Computed values

Task: estimate the PBEsol result for GeInSbSe4 in I-4m2, #119.
Answer: density 6.003 g/cm³, average nearest-neighbor distance ⟨dNN⟩ 2.767 Å, lattice parameter a 5.613 Å, c lattice constant 10.97 Å and average nearest-neighbor distance at the 6-coordinate In site 2.786 Å

Task: estimate the HSE06@PBE result for HfZrGe4Si2O16 in C2/m, #12 ((001) plane strained biaxially by -2.25%, remaining dimensions unchanged).
Answer: theoretical smallest direct gap 3.900 eV

Q: What does PBE give for In4GaAlP6 in Cm (+3% uniaxial strain along [100])?
A: The effective mass of electrons is 0.06 mₑ.

Q: What does r2SCAN+D4 give for Bi2Sb2S3Te3 in Cm (remark: doubtful: it includes the strain energy of another functional's geometry)?
A: The ΔHf is -0.3 eV/atom.

Task: estimate the PET-OMAD-S+D3(BJ) (machine-learned potential) result for Ga3Al2P3As2 in R3m.
Answer: ΘD (elastic) 382.1 K

Q: What does PBE give for Co3PdSi4 in R3 (at 4 GPa)?
A: The cell volume per atom is 12 Å3/atom.

Task: estimate the PBE+U result for Cu2FeOF5 in P31, #144.
Answer: lattice parameter a 5.087 Å and c lattice constant 13.90 Å

Task: estimate the MACE-MPA-0 (machine-learned potential) result for L12 Fe3Pt in Pm-3m, #221 (P = 3 GPa).
Answer: cell volume per atom 13 Å3/atom
Experimentally, Fe3Pt (Pm-3m) at ambient pressure has a volume of 12.97 Å³/atom (diffraction).

Q: What does PET-OMat-S (machine-learned potential) give for ordered Ge0.25Si0.75 in Fmm2, #42?
A: The cell volume per atom is 22 Å3/atom.

Task: estimate the PBE result for PtAu intermetallic in P-6m2, #187.
Answer: K0 189 GPa

Task: estimate the PBE result for barium zirconium titanium oxide (Ba2ZrTiO6) in P4/mmm, #123 ((001) plane strained biaxially by +3%, remaining dimensions unchanged) (remark: doubtful).
Answer: mh* (harmonic average over directions) 1.249 mₑ

Q: What does MS2 give for gallium yttrium nitride (GaY5N6) in P-6m2, #187?
A: The mh* (harmonic average over directions) is 0.325 mₑ.

Q: What does LDA give for L12 LaPb3 in Pm-3m, #221?
A: The D(E) averaged from about 0.2 eV below to about 0.2 eV above EF is 0.663 states/eV per atom.

Task: estimate the SCAN result for ordered Si0.5Ge0.5 in P63/mmc, #194 (remark: doubtful: it includes the strain energy of another functional's geometry).
Answer: ΔHf 0.4 eV/atom

Task: estimate the PBEsol result for calcium manganese selenide (CaMn2Se3) in P-3m1, #164 (remark: not the ground state).
Answer: theoretical bandgap 0.0 eV

Task: estimate the PBE result for ScAl4BN6 in P3m1, #156 (P = 1.5 GPa).
Answer: theoretical bandgap 2.4 eV

Q: What does PBE+D3(BJ) give for TiSSe in P3m1, #156?
A: The density is 4.542 g/cm³, the average nearest-neighbor distance ⟨dNN⟩ is 2.449 Å, the lattice parameter a is 3.418 Å, the c lattice constant is 5.743 Å and the average nearest-neighbor distance at the 6-coordinate Ti site is 2.476 Å.

Task: estimate the PBE result for a two-dimensional structure of Sn4S5Te2Se (remark: doubtful).
Answer: WF 5.1 eV

Q: What does PBE+D3(BJ) give for vanadium sulfide (VS2) in P-3m1, #164?
A: The D(EF) is 0.689 states/eV per atom and the mean carrier speed at the Fermi energy is 3.518 10⁵ m/s.

Q: What does AM05 give for LiTlBr2 in P4/mmm (remark: doubtful)?
A: The mh* (harmonic average over directions) is 3.784 mₑ.

Task: estimate the PBE result for Cd5Hg5S2Se8 in Cm, #8.
Answer: density 6.351 g/cm³, average nearest-neighbor distance ⟨dNN⟩ 2.660 Å, lattice parameter a 35.78 Å, unit-cell parameter b 4.379 Å, c lattice constant 7.565 Å and ∠(a, c) of the conventional cell 94.14 degrees

Task: estimate the PET-MAD-S 1.6+D3(BJ) (machine-learned potential) result for scandium tantalum chloride (ScTaCl8) in P2, #3 (shear strain of +2.25% between the [010] and [100] directions).
Answer: E_strained − E_unstrained 0.490 meV per atom and shear stress τ 0.266 GPa

Task: estimate the rigid-ion Morse (force field) result for barium zirconium titanium oxide (Ba3ZrTi2O9) in Amm2, #38 (+3% isotropic strain within the (100) plane) (remark: doubtful).
Answer: E_strained − E_unstrained 20.12 meV per atom and mean in-plane normal stress in the tension-positive convention 7.041 GPa

Task: estimate the PBE result for hafnium tungsten oxide (HfWO5) in Pm, #6 (+0.75% isotropic strain within the (100) plane).
Answer: longest O–neighbour distance in the first coordination sphere 2.164 Å and strain component in the direction normal to (100) -0.462 %

Task: estimate the PBE result for Ga3Al3N5P in P3m1 (+0.5% uniaxial strain along [1-100]).
Answer: lattice parameter a 3.277 Å, c lattice constant 16.17 Å, density 4.331 g/cm³, average nearest-neighbor distance ⟨dNN⟩ 1.976 Å, shortest P–neighbor distance in the first coordination shell 2.225 Å and longest P–neighbour distance in the first coordination sphere 2.389 Å

Task: estimate the PBEsol result for potassium zinc mercury chloride (K4ZnHgCl8) in Pm, #6 (remark: doubtful).
Answer: mh* (harmonic average over directions) 1.315 mₑ

Q: What does PBE give for a sheet of MoSSe (+1.5% uniaxial strain in its plane, at right angles to a shortest lattice vector) (remark: doubtful)?
A: The EA is 4.5 eV.

Task: estimate the r2SCAN+D3(BJ) result for ordered SnS0.75Te1.25 in Pm, #6.
Answer: density 5.781 g/cm³, average nearest-neighbor distance ⟨dNN⟩ 2.747 Å, lattice parameter a 6.822 Å, unit-cell parameter b 3.943 Å, c lattice constant 12.91 Å and ∠(a, c) of the conventional cell 91.28 degrees

Q: What does PBE give for rock salt ZrN in Fm-3m, #225?
A: The D(E) averaged from about 0.2 eV below to about 0.2 eV above EF is 0.342 states/eV per atom, the mean carrier speed at the Fermi energy is 9.986 10⁵ m/s, the G_Hill is 148.5 GPa, the Hill-averaged Young's modulus is 371.9 GPa, the elastic stiffness coefficient c11 is 533.7 GPa and the elastic stiffness coefficient c12 is 108.6 GPa.
When it is measured, the shear modulus is 159 GPa (NaCl type), the Young's modulus is 510 GPa (fcc), the C11 is 471 GPa (rock salt) and the C12 is 88 GPa (295 K, neutron scattering).

Task: estimate the LAK result for scandium lutetium aluminum oxide (Sc2LuAlO6) in P-6m2, #187 (remark: doubtful).
Answer: mh* (harmonic average over directions) 1.216 mₑ

Q: What does HSE06@PBE give for cesium yttrium mercury selenide (CsYHgSe3) in Cmcm, #63?
A: The theoretical smallest direct gap is 2.297 eV.
Experiment gives CsYHgSe3 (Cmcm) a band gap of 2.54 eV (single crystal, (001) face, single-crystal optical absorption).

Q: What does PBE give for lead titanium tin oxide (Pb2TiSnO6) in Pmm2, #25 ((001) plane strained biaxially by +1%, remaining dimensions unchanged)?
A: The average nearest-neighbor distance ⟨dNN⟩ is 2.072 Å, the shortest Sn–neighbor distance in the first coordination shell is 2.036 Å and the longest Sn–neighbour distance in the first coordination sphere is 2.241 Å.